Relaxed structures from a DFT study of Cr on B's site in BP (F-43m)

They can include metastable forms and reference structures, such as a clean host or a free molecule. Learned potentials proposed many of the starting structures, and made any amorphous part.

A periodic cell (B26CrP27, net moment 1 μB), relaxed in HSE06:
54
Lattice="-6.8043 0 6.8043 0 6.8043 6.8043 -6.8043 6.8043 0" pbc="T T T"
Cr -6.797 6.807 0.089
B -2.298 0.004 2.296
B -0.001 2.294 2.291
B -6.794 4.51 2.291
P -3.397 3.402 3.384
P -5.667 5.675 3.391
P -7.931 7.933 3.391
B -9.068 4.535 4.533
B -4.532 4.539 4.528
B -6.799 6.804 4.533
B -9.065 9.07 4.529
P -5.671 3.404 5.649
P -3.399 5.678 5.65
P -10.199 7.931 5.649
P -7.934 5.669 5.657
P -5.664 7.94 5.657
P -7.926 10.205 5.65
B -4.506 2.292 6.772
B -6.798 4.535 6.797
B -2.285 4.514 6.772
B -9.067 6.804 6.797
B -4.531 6.804 6.797
B -6.799 9.074 6.797
P -7.932 3.4 7.919
P -10.2 5.67 7.92
P -5.665 5.67 7.922
P -7.932 7.938 7.922
P -3.397 7.938 7.92
P -10.2 10.208 7.918
P -5.667 10.21 7.92
P -8.069 12.345 8.05
P -12.327 8.073 8.054
B -9.065 4.536 9.06
B -4.535 4.537 9.066
B -11.3 6.798 9.1
B -6.799 6.804 9.062
B -9.063 9.071 9.066
B -4.534 9.072 9.06
P -7.932 5.669 10.186
P -10.191 7.933 10.202
P -5.665 7.939 10.187
P -12.477 10.211 10.198
P -7.925 10.202 10.198
P -10.212 12.48 10.203
B -6.798 4.519 11.309
B -9.08 6.804 11.312
B -4.519 6.804 11.312
B -11.334 9.074 11.337
B -6.8 9.09 11.309
P -8.016 8.027 12.361
P -12.387 12.386 12.362
P -10.201 10.206 12.47
B -9.086 9.09 13.594
B -11.316 11.322 13.594

A periodic cell (B26CrP27, charge +1, net moment 2 μB), relaxed in DD-RSH-CAM:
54
Lattice="-6.8043 0 6.8043 0 6.8043 6.8043 -6.8043 6.8043 0" pbc="T T T"
Cr -6.804 6.806 0.191
B -2.306 0.022 2.298
B -0.014 2.31 2.299
B -6.789 4.497 2.299
B -4.497 6.784 2.298
P -3.401 3.403 3.387
P -5.676 5.675 3.398
P -7.931 7.935 3.398
B -4.526 0.017 4.519
B -6.794 2.276 4.521
B -2.264 2.269 4.528
B -9.071 4.537 4.541
B -4.539 4.537 4.528
B -0.009 4.53 4.521
B -6.804 6.805 4.538
B -2.277 6.789 4.519
B -4.536 9.074 4.541
P -5.676 3.413 5.655
P -7.937 5.672 5.662
P -3.414 5.676 5.654
P -10.193 7.935 5.654
P -5.67 7.939 5.662
P -7.931 10.198 5.655
B -4.499 2.305 6.759
B -6.803 4.541 6.802
B -2.303 4.501 6.759
B -9.069 6.806 6.802
B -4.539 6.805 6.802
B -6.805 9.07 6.802
P -7.938 3.409 7.92
P -10.199 5.668 7.92
P -5.672 5.674 7.928
P -7.935 7.936 7.928
P -3.409 7.943 7.92
P -10.206 10.207 7.939
P -5.669 10.201 7.92
P -12.275 8.136 8.103
P -8.136 12.278 8.103
B -9.071 4.536 9.067
B -4.543 4.545 9.075
B -6.804 6.805 9.069
B -9.064 9.066 9.075
B -4.536 9.074 9.067
P -7.937 5.67 10.189
P -10.192 7.935 10.215
P -5.67 7.941 10.189
P -12.48 10.223 10.215
P -7.932 10.192 10.215
P -10.22 12.48 10.215
P -8.024 8.02 12.366
P -12.388 12.395 12.366
P -10.206 10.208 12.474
B -9.089 9.091 13.6
B -11.323 11.324 13.6

A periodic cell (B26CrP27, charge -1), relaxed in DD-RSH-CAM:
54
Lattice="-6.8043 0 6.8043 0 6.8043 6.8043 -6.8043 6.8043 0" pbc="T T T"
Cr -6.796 6.798 0.014
B -9.087 6.798 2.29
P -3.394 3.396 3.391
P -5.666 5.667 3.387
P -7.927 7.929 3.386
B -4.533 4.535 4.536
B -6.796 6.798 4.534
B -9.059 9.061 4.536
P -5.667 3.391 5.658
P -7.932 5.662 5.658
P -3.389 5.668 5.658
P -10.203 7.928 5.658
P -5.66 7.934 5.658
P -7.925 10.204 5.658
B -6.796 4.529 6.802
B -9.066 6.798 6.802
B -4.526 6.798 6.802
B -11.313 9.087 6.799
B -6.797 9.067 6.802
B -9.083 11.314 6.799
P -7.931 3.391 7.922
P -10.204 5.662 7.923
P -5.66 5.663 7.929
P -7.932 7.933 7.93
P -3.389 7.933 7.923
P -10.198 10.2 7.91
P -5.662 10.205 7.922
P -12.367 8.031 8.033
P -8.03 12.369 8.033
B -9.059 4.534 9.067
B -11.31 6.798 9.094
B -6.796 6.798 9.072
B -13.599 9.088 9.093
B -9.066 9.068 9.072
B -4.533 9.062 9.066
B -11.331 11.332 9.072
B -6.798 11.312 9.092
P -7.928 5.665 10.202
P -10.195 7.917 10.197
P -5.664 7.931 10.202
P -12.481 10.201 10.195
P -7.916 10.199 10.195
P -10.201 12.483 10.197
B -9.084 6.809 11.318
B -11.331 9.067 11.335
B -6.81 9.089 11.316
B -13.587 11.311 11.316
B -9.065 11.333 11.335
B -11.313 13.591 11.318
P -8.034 8.039 12.369
P -12.363 12.361 12.369
P -10.198 10.2 12.471
B -9.093 9.096 13.588
B -11.304 11.305 13.588

A periodic cell (B26CrP27, charge +3), relaxed in DD-RSH-CAM:
54
Lattice="-6.8043 0 6.8043 0 6.8043 6.8043 -6.8043 6.8043 0" pbc="T T T"
B -2.262 2.28 0.023
B -4.526 4.537 0.019
B -2.268 0.032 2.292
B -4.528 2.279 2.277
B -0.016 2.285 2.285
B -6.776 4.535 2.293
B -2.28 4.53 2.26
B -4.529 6.785 2.275
P -3.4 3.408 3.399
P -5.663 5.685 3.421
P -7.926 7.948 3.421
B -4.522 0.027 4.529
B -6.778 2.289 4.53
B -2.282 2.267 4.53
B -4.537 4.528 4.529
B -9.06 4.547 4.551
B -6.794 6.816 4.553
B -4.521 9.086 4.574
P -5.672 3.423 5.676
P -7.927 5.683 5.677
P -3.476 5.674 5.694
P -10.192 7.934 5.675
P -5.663 7.945 5.681
P -7.94 10.132 5.687
Cr -0.981 5.811 5.79
B -4.546 2.261 6.769
B -2.307 4.504 6.808
B -6.797 4.553 6.814
B -9.059 6.812 6.812
B -4.535 6.837 6.84
B -6.778 9.076 6.836
P -7.923 3.421 7.937
P -10.194 5.685 7.93
P -5.663 5.682 7.938
P -7.931 7.945 7.937
P -5.658 10.219 7.95
P -3.389 7.956 7.951
P -10.22 10.193 8.01
P -12.363 8.06 8.081
P -7.956 12.456 8.066
B -4.532 4.57 9.088
B -6.777 6.834 9.067
B -9.042 9.075 9.088
P -7.921 5.685 10.121
P -10.206 7.988 10.216
P -5.659 7.953 10.205
P -12.424 10.208 10.217
P -7.929 10.221 10.222
P -10.192 12.482 10.223
B -6.806 4.511 11.297
B -9.095 6.803 11.306
P -7.927 8.04 12.468
P -10.185 10.224 12.491
P -12.378 12.479 12.465

A periodic cell (B26CrP27, charge +3, net moment 2 μB), relaxed in DD-RSH-CAM with forces of up to 0.13 eV/Å left:
54
Lattice="-6.8043 0 6.8043 0 6.8043 6.8043 -6.8043 6.8043 0" pbc="T T T"
B -2.274 2.295 0.026
B -4.504 4.52 0.023
B -4.551 6.78 2.243
B -2.284 0.033 2.304
B -4.529 2.28 2.286
B -0.022 2.266 2.256
B -6.777 4.517 2.307
B -2.267 4.539 2.275
P -3.393 3.411 3.401
P -5.664 5.682 3.42
P -7.929 7.942 3.419
B -4.506 0.034 4.535
B -6.774 2.304 4.537
B -2.269 2.28 4.532
B -9.061 4.545 4.55
B -4.518 4.542 4.532
B -6.794 6.815 4.547
B -4.524 9.082 4.557
P -5.662 3.437 5.675
P -7.928 5.681 5.676
P -3.456 5.701 5.7
P -10.177 7.942 5.672
P -5.665 7.945 5.676
P -7.919 10.145 5.684
Cr -0.961 5.85 5.864
B -4.552 2.255 6.757
B -6.795 4.557 6.815
B -9.054 6.814 6.814
B -4.536 6.846 6.843
B -6.771 9.075 6.836
B -9.13 11.284 6.835
P -7.93 3.425 7.935
P -10.185 5.676 7.932
P -5.665 5.683 7.943
P -7.93 7.946 7.941
P -12.401 8.019 8.014
P -3.393 7.961 7.956
P -10.225 10.186 8
P -5.655 10.215 7.952
P -7.997 12.412 8.124
B -4.535 4.562 9.084
B -6.774 6.84 9.075
B -9.053 9.072 9.085
P -7.922 5.692 10.148
P -10.231 7.971 10.183
P -5.66 7.955 10.221
P -12.437 10.192 10.193
P -7.929 10.208 10.229
P -10.201 12.477 10.228
B -9.107 6.877 11.289
B -13.569 11.308 11.291
P -7.972 8.083 12.439
P -12.315 12.438 12.444
P -10.187 10.214 12.489

A periodic cell (B26CrP27, charge -3), relaxed in DD-RSH-CAM with forces of up to 0.19 eV/Å left:
54
Lattice="-6.8043 0 6.8043 0 6.8043 6.8043 -6.8043 6.8043 0" pbc="T T T"
B -2.287 4.52 2.286
B -4.557 6.807 2.284
B -6.805 9.053 2.284
P -3.428 3.378 3.413
P -5.688 5.656 3.394
P -7.956 7.924 3.395
B -4.554 4.528 4.553
B -6.818 6.793 4.553
B -2.284 6.797 4.566
B -9.085 9.056 4.553
B -4.547 9.065 4.553
B -6.815 11.324 4.563
Cr -5.703 1.098 5.7
P -5.691 3.434 5.682
P -3.406 5.647 5.68
P -7.956 5.655 5.686
P -10.18 7.921 5.682
P -5.682 7.929 5.682
P -7.964 10.205 5.679
B -6.823 4.526 6.833
B -9.085 6.789 6.832
B -4.549 6.789 6.826
B -2.282 9.049 6.805
B -6.822 9.064 6.825
B -4.559 11.328 6.802
B -9.058 11.355 6.848
B -11.309 9.11 6.909
P -7.954 3.371 7.947
P -10.24 5.658 7.945
P -10.183 10.229 7.932
P -7.883 12.536 7.875
P -5.687 5.653 7.958
P -7.958 7.924 7.957
P -3.402 7.924 7.954
P -12.456 7.964 7.969
P -5.687 10.211 7.952
B -6.832 6.78 9.094
B -9.085 9.07 9.098
B -4.56 9.051 9.086
B -11.343 11.329 9.097
B -6.845 11.352 9.068
B -9.064 13.571 9.071
P -7.961 5.651 10.229
P -10.216 7.913 10.219
P -5.702 7.907 10.18
P -12.503 10.199 10.216
P -7.924 10.202 10.204
P -10.208 12.49 10.204
B -6.913 9.07 11.34
B -11.348 13.497 11.333
B -9.083 11.328 11.351
P -7.982 7.911 12.489
P -10.214 10.198 12.495
P -12.5 12.426 12.477

A periodic cell (B26CrP27, charge -2, net moment 1 μB), relaxed in DD-RSH-CAM:
54
Lattice="-6.8043 0 6.8043 0 6.8043 6.8043 -6.8043 6.8043 0" pbc="T T T"
B -2.288 4.516 2.288
B -4.544 6.808 2.285
B -6.806 9.062 2.286
P -3.426 3.379 3.412
P -5.685 5.66 3.395
P -7.952 7.925 3.397
B -4.551 4.527 4.549
B -6.815 6.795 4.551
B -2.294 6.787 4.561
B -9.083 9.057 4.551
B -4.548 9.063 4.555
B -6.824 11.318 4.56
P -5.68 3.445 5.701
P -3.412 5.645 5.681
P -7.953 5.659 5.682
P -10.167 7.925 5.703
P -5.683 7.927 5.681
P -7.965 10.2 5.68
Cr -5.762 1.044 5.754
B -6.833 4.53 6.834
B -9.078 6.782 6.836
B -4.55 6.789 6.824
B -6.821 9.062 6.823
B -2.288 9.056 6.807
B -9.07 11.344 6.846
B -4.548 11.323 6.803
B -11.276 9.142 6.885
P -7.956 3.375 7.945
P -10.231 5.656 7.946
P -3.405 7.923 7.95
P -5.685 10.208 7.946
P -7.906 12.515 7.894
P -5.691 5.654 7.953
P -7.956 7.924 7.953
P -12.445 7.972 7.972
P -10.176 10.237 7.963
B -6.841 6.774 9.088
B -9.076 9.065 9.105
B -4.553 9.058 9.082
B -11.352 11.337 9.103
B -6.835 11.351 9.07
B -9.068 13.579 9.076
P -5.704 7.906 10.148
P -7.964 5.648 10.227
P -10.213 7.916 10.222
P -12.499 10.2 10.221
P -7.928 10.217 10.198
P -10.198 12.483 10.199
B -6.905 9.069 11.322
B -11.34 13.519 11.317
B -9.082 11.331 11.356
P -8.011 7.927 12.468
P -10.215 10.196 12.491
P -12.485 12.404 12.464

A periodic cell (B26CrP27, charge +2, net moment 3 μB), relaxed in DD-RSH-CAM with forces of up to 0.13 eV/Å left:
54
Lattice="-6.8043 0 6.8043 0 6.8043 6.8043 -6.8043 6.8043 0" pbc="T T T"
B -4.501 4.523 0.021
B -0.022 2.254 2.248
B -4.557 6.779 2.244
B -2.29 0.027 2.316
B -4.522 2.283 2.286
B -6.781 4.515 2.316
P -3.388 3.417 3.408
P -5.663 5.678 3.422
P -7.93 7.947 3.422
B -6.783 2.308 4.528
B -2.257 2.288 4.543
B -9.069 4.542 4.547
B -4.517 4.547 4.541
B -11.303 6.829 4.529
B -4.534 9.078 4.549
B -6.796 6.813 4.552
P -5.666 3.433 5.666
P -7.933 5.678 5.672
P -3.439 5.704 5.692
P -10.179 7.944 5.666
P -5.664 7.945 5.678
P -7.904 10.169 5.691
Cr -0.899 5.907 5.936
B -4.566 2.24 6.756
B -9.087 2.306 6.824
B -6.797 4.554 6.812
B -9.057 6.812 6.812
B -4.535 6.835 6.838
B -6.774 9.073 6.839
B -9.123 11.288 6.845
P -7.933 3.425 7.935
P -10.186 5.675 7.934
P -5.666 5.682 7.94
P -7.929 7.943 7.941
P -12.419 7.999 7.995
P -3.39 7.956 7.951
P -10.233 10.183 7.981
P -5.655 10.218 7.951
P -8.001 12.413 8.135
B -9.065 4.544 9.083
B -4.541 4.55 9.079
B -6.777 6.833 9.077
B -9.06 9.07 9.079
P -7.915 5.691 10.164
P -10.229 7.964 10.186
P -5.656 7.954 10.217
P -12.454 10.185 10.184
P -7.932 10.21 10.221
P -10.207 12.482 10.221
B -9.106 6.864 11.292
B -13.541 11.309 11.296
P -7.984 8.103 12.429
P -12.316 12.427 12.426
P -10.2 10.216 12.485

A periodic cell (B26CrP27, charge +3, net moment 2 μB), relaxed in DD-RSH-CAM:
54
Lattice="-6.8043 0 6.8043 0 6.8043 6.8043 -6.8043 6.8043 0" pbc="T T T"
Cr -6.804 6.805 0.347
P -3.402 3.403 3.383
P -5.682 5.678 3.386
P -7.925 7.933 3.386
B -4.537 0.017 4.524
B -2.263 2.267 4.496
B -4.54 4.54 4.496
B -6.804 6.805 4.509
B -2.266 6.79 4.524
P -5.674 3.424 5.647
P -3.427 5.675 5.645
P -10.18 7.936 5.645
P -7.933 10.187 5.647
P -7.932 5.676 5.667
P -5.676 7.934 5.667
B -4.487 2.315 6.716
B -2.316 4.491 6.716
B -6.799 4.544 6.78
B -9.066 6.807 6.78
B -4.541 6.803 6.78
B -6.809 9.067 6.78
P -7.934 3.415 7.926
P -10.194 5.67 7.925
P -5.674 5.677 7.938
P -7.933 7.934 7.938
P -3.413 7.94 7.925
P -5.673 10.196 7.926
P -10.206 10.208 7.977
P -12.2 8.213 8.119
P -8.212 12.202 8.119
B -4.542 9.069 9.05
B -6.806 2.315 9.081
B -9.066 4.542 9.05
B -4.551 4.554 9.072
B -11.3 6.793 9.077
B -6.804 6.805 9.056
B -2.307 6.818 9.077
B -9.056 9.056 9.071
B -6.801 11.296 9.081
P -7.936 5.671 10.204
P -10.185 7.94 10.237
P -5.671 7.94 10.204
P -12.474 10.235 10.239
P -7.938 10.18 10.239
P -10.227 12.475 10.237
B -6.814 4.543 11.332
B -11.34 9.076 11.336
B -6.793 9.068 11.332
B -9.072 11.339 11.336
P -7.998 7.992 12.408
P -12.414 12.422 12.408
P -10.206 10.207 12.488
B -9.083 9.087 13.585
B -11.328 11.328 13.585

A periodic cell (B26CrP27, charge -1, net moment 2 μB), relaxed in DD-RSH-CAM with forces of up to 0.10 eV/Å left:
54
Lattice="-6.8043 0 6.8043 0 6.8043 6.8043 -6.8043 6.8043 0" pbc="T T T"
B -2.323 2.325 0.024
B -4.48 4.481 0.024
B -4.544 2.264 2.295
B -6.802 4.534 2.282
B -2.259 4.543 2.295
B -9.08 6.808 2.286
B -4.527 6.803 2.286
B -6.805 9.077 2.281
P -3.401 3.403 3.409
P -5.673 5.674 3.398
P -7.934 7.937 3.398
B -6.817 2.315 4.528
B -9.072 4.537 4.546
B -11.302 6.796 4.53
B -6.804 6.805 4.545
B -2.305 6.815 4.53
B -4.535 9.074 4.546
B -6.791 11.296 4.528
B -4.538 4.542 4.553
B -9.069 9.069 4.553
P -5.674 3.409 5.675
P -7.936 5.672 5.67
P -3.407 5.675 5.675
P -10.201 7.936 5.675
P -5.671 7.939 5.67
P -7.933 10.202 5.675
B -6.806 4.541 6.822
B -9.069 6.802 6.821
B -4.538 6.809 6.821
B -11.33 9.084 6.813
B -6.801 9.07 6.822
B -9.082 11.331 6.813
P -7.939 3.408 7.942
P -10.2 5.667 7.944
P -5.67 5.672 7.945
P -7.937 7.939 7.945
P -3.407 7.944 7.944
P -10.206 10.208 7.927
P -5.668 10.203 7.942
P -12.419 7.989 8.012
P -7.992 12.426 8.012
B -6.804 6.805 9.094
B -9.072 9.075 9.084
B -11.339 11.34 9.084
P -7.927 5.678 10.228
P -10.215 7.929 10.194
P -5.681 7.933 10.228
P -12.486 10.192 10.189
P -7.925 10.223 10.189
P -10.197 12.486 10.194
P -8.146 8.158 12.343
P -12.265 12.257 12.343
P -10.206 10.208 12.492
Cr -6.804 6.805 13.389

A periodic cell (B26CrP27, charge -1, net moment 4 μB), relaxed in DD-RSH-CAM:
54
Lattice="-6.8043 0 6.8043 0 6.8043 6.8043 -6.8043 6.8043 0" pbc="T T T"
B -6.806 4.523 2.303
B -9.085 6.804 2.303
B -4.523 6.807 2.303
B -6.801 9.088 2.302
P -3.401 3.403 3.402
P -5.671 5.673 3.406
P -7.936 7.938 3.406
B -6.813 2.304 4.508
B -9.073 4.536 4.549
B -4.534 9.075 4.549
B -4.536 4.538 4.553
B -6.804 6.805 4.552
B -9.071 9.073 4.553
P -5.673 3.398 5.673
P -7.939 5.67 5.674
P -3.395 5.675 5.673
P -10.212 7.936 5.673
P -5.668 7.941 5.674
P -7.934 10.213 5.673
B -9.099 2.3 6.803
B -6.804 4.536 6.816
B -9.075 6.804 6.817
B -4.532 6.806 6.816
B -11.336 9.079 6.82
B -6.803 9.075 6.816
B -9.076 11.336 6.82
B -4.508 11.311 6.803
P -7.936 3.393 7.936
P -10.218 5.672 7.936
P -5.668 5.67 7.942
P -7.939 7.94 7.942
P -3.389 7.939 7.936
P -10.206 10.208 7.93
P -5.671 10.218 7.936
P -12.394 8.021 8.064
P -8.017 12.394 8.064
B -9.069 4.54 9.073
B -6.804 6.805 9.082
B -9.071 9.073 9.088
B -4.538 9.07 9.073
B -11.34 11.342 9.088
P -7.939 5.67 10.208
P -10.212 7.92 10.204
P -5.669 7.94 10.208
P -12.493 10.201 10.204
P -7.918 10.214 10.204
P -10.199 12.495 10.204
B -9.106 6.815 11.311
B -13.599 11.306 11.312
B -11.306 13.6 11.311
P -8.121 8.127 12.298
P -12.291 12.288 12.298
P -10.206 10.208 12.497
Cr -6.804 6.805 13.492

A periodic cell (B26CrP27, net moment 1 μB), relaxed in DD-RSH-CAM:
54
Lattice="-6.8043 0 6.8043 0 6.8043 6.8043 -6.8043 6.8043 0" pbc="T T T"
Cr -6.791 6.812 0.077
B -2.298 0.004 2.294
B -6.794 4.51 2.288
P -3.397 3.401 3.385
P -5.668 5.674 3.389
P -7.932 7.932 3.389
B -9.068 4.534 4.533
B -4.533 4.539 4.529
B -6.799 6.804 4.532
B -9.065 9.069 4.529
P -5.672 3.406 5.65
P -10.198 7.931 5.649
P -7.934 5.669 5.656
P -3.4 5.678 5.65
P -5.665 7.939 5.656
P -7.926 10.204 5.65
B -4.503 2.295 6.771
B -6.799 4.536 6.798
B -2.282 4.516 6.772
B -9.066 6.804 6.798
B -4.532 6.804 6.798
B -6.799 9.072 6.798
P -7.934 3.401 7.918
P -10.199 5.667 7.918
P -5.666 5.671 7.923
P -7.932 7.938 7.923
P -3.398 7.939 7.921
P -10.197 10.21 7.917
P -5.665 10.208 7.919
P -12.319 8.081 8.061
P -8.068 12.347 8.052
B -6.808 2.294 9.093
B -9.064 4.537 9.063
B -4.535 4.537 9.068
B -11.301 6.795 9.097
B -6.799 6.804 9.065
B -9.063 9.071 9.067
B -4.536 9.07 9.063
P -7.932 5.67 10.19
P -10.192 7.929 10.2
P -5.667 7.938 10.192
P -12.481 10.209 10.197
P -7.923 10.203 10.198
P -10.211 12.482 10.203
B -6.796 4.516 11.31
B -9.083 6.806 11.312
B -4.517 6.801 11.315
B -11.335 9.073 11.336
B -6.802 9.091 11.311
P -8.038 8.046 12.355
P -12.369 12.365 12.358
P -10.201 10.205 12.47
B -9.093 9.096 13.595
B -11.31 11.314 13.594

A periodic cell (B26CrP27, net moment 3 μB), relaxed in HSE06 with forces of up to 0.12 eV/Å left:
54
Lattice="-6.8043 0 6.8043 0 6.8043 6.8043 -6.8043 6.8043 0" pbc="T T T"
B -2.321 2.322 0.022
B -4.482 4.48 0.022
B -4.542 2.262 2.289
B -6.805 4.522 2.284
B -2.261 4.54 2.289
B -9.084 6.807 2.285
B -4.523 6.799 2.285
B -6.803 9.084 2.284
P -3.401 3.401 3.41
P -5.674 5.672 3.393
P -7.933 7.934 3.393
B -6.817 2.304 4.525
B -9.071 4.536 4.544
B -4.544 4.542 4.541
B -11.306 6.794 4.526
B -6.804 6.803 4.541
B -2.301 6.812 4.526
B -9.063 9.065 4.541
B -4.536 9.07 4.544
B -6.79 11.302 4.525
P -5.674 3.409 5.669
P -7.937 5.67 5.669
P -3.41 5.672 5.668
P -10.197 7.934 5.668
P -5.67 7.936 5.669
P -7.933 10.197 5.669
B -4.52 2.283 6.787
B -6.804 4.541 6.813
B -2.283 4.519 6.787
B -9.068 6.803 6.814
B -4.54 6.803 6.814
B -6.804 9.065 6.813
P -7.936 3.41 7.94
P -10.196 5.668 7.941
P -5.67 5.671 7.944
P -7.937 7.936 7.944
P -3.412 7.938 7.941
P -10.206 10.205 7.929
P -5.671 10.196 7.94
P -12.384 8.025 8.02
P -8.027 12.385 8.02
B -6.804 6.803 9.087
B -9.072 9.072 9.077
B -11.34 11.339 9.077
P -7.93 5.675 10.223
P -10.21 7.929 10.197
P -5.678 7.931 10.223
P -12.482 10.199 10.195
P -7.929 10.211 10.195
P -10.202 12.482 10.197
P -8.131 8.133 12.363
P -12.281 12.277 12.363
P -10.206 10.205 12.487
Cr -6.804 6.803 13.474

A periodic cell (B26CrP27, net moment 3 μB), relaxed in DD-RSH-CAM with forces of up to 0.15 eV/Å left:
54
Lattice="-6.8043 0 6.8043 0 6.8043 6.8043 -6.8043 6.8043 0" pbc="T T T"
B -2.326 2.329 0.022
B -4.479 4.478 0.022
B -2.282 0.006 2.287
B -4.543 2.265 2.29
B -6.805 4.524 2.286
B -2.262 4.542 2.29
B -4.523 6.801 2.287
B -6.805 9.087 2.286
P -3.403 3.403 3.411
P -5.674 5.674 3.392
P -7.935 7.937 3.392
B -6.821 2.309 4.524
B -9.069 4.541 4.546
B -4.545 4.544 4.542
B -11.305 6.794 4.525
B -6.805 6.806 4.539
B -2.305 6.816 4.525
B -9.065 9.067 4.542
B -4.54 9.069 4.546
B -6.789 11.302 4.524
P -5.675 3.41 5.669
P -7.936 5.676 5.671
P -3.411 5.674 5.668
P -10.199 7.936 5.668
P -5.674 7.935 5.671
P -7.934 10.201 5.669
B -4.522 2.285 6.788
B -6.805 4.542 6.815
B -2.284 4.522 6.787
B -9.07 6.805 6.815
B -4.54 6.806 6.815
B -6.805 9.069 6.815
P -7.937 3.412 7.941
P -10.197 5.67 7.942
P -5.673 5.675 7.942
P -7.937 7.936 7.942
P -3.413 7.94 7.942
P -10.207 10.208 7.929
P -5.672 10.199 7.941
P -12.381 8.031 8.027
P -8.033 12.384 8.027
B -4.538 4.539 9.075
B -6.805 6.805 9.089
B -9.071 9.072 9.075
P -7.931 5.677 10.224
P -10.211 7.932 10.197
P -5.679 7.934 10.224
P -12.483 10.202 10.195
P -7.931 10.213 10.195
P -10.203 12.484 10.197
P -8.144 8.148 12.354
P -12.269 12.267 12.353
P -10.207 10.207 12.484
Cr -6.805 6.805 13.465

A periodic cell (B26CrP27, atomic moments summing to 2.3 μB), relaxed in r2SCAN with forces of up to 0.14 eV/Å left:
54
Lattice="-6.8043 0 6.8043 0 6.8043 6.8043 -6.8043 6.8043 0" pbc="T T T"
B -2.32 2.322 0.017
B -4.486 4.486 0.017
B -2.283 0.003 2.285
B -4.543 2.265 2.285
B -6.807 4.523 2.285
B -2.263 4.541 2.286
B -4.522 6.803 2.285
B -6.803 9.088 2.285
P -3.402 3.403 3.408
P -5.675 5.675 3.392
P -7.934 7.935 3.392
B -6.817 2.304 4.526
B -9.07 4.541 4.547
B -4.545 4.543 4.54
B -11.309 6.798 4.526
B -6.804 6.805 4.539
B -2.301 6.813 4.526
B -9.065 9.067 4.54
B -4.54 9.07 4.547
B -6.793 11.307 4.525
P -5.675 3.411 5.668
P -7.936 5.675 5.672
P -3.411 5.674 5.668
P -10.199 7.937 5.668
P -5.674 7.936 5.672
P -7.935 10.2 5.668
B -4.521 2.285 6.79
B -6.806 4.541 6.813
B -2.284 4.521 6.79
B -9.071 6.805 6.814
B -4.539 6.806 6.814
B -6.804 9.07 6.814
P -7.938 3.41 7.939
P -10.2 5.67 7.941
P -5.673 5.674 7.941
P -7.936 7.936 7.941
P -3.41 7.941 7.94
P -10.207 10.207 7.932
P -5.671 10.201 7.94
P -12.387 8.025 8.019
P -8.027 12.39 8.018
B -4.538 4.539 9.075
B -6.805 6.805 9.088
B -9.071 9.072 9.075
P -7.933 5.676 10.22
P -10.21 7.935 10.2
P -5.677 7.935 10.22
P -12.48 10.203 10.198
P -7.934 10.213 10.198
P -10.204 12.48 10.2
P -8.123 8.126 12.367
P -12.292 12.29 12.367
P -10.207 10.208 12.483
Cr -6.805 6.806 13.485
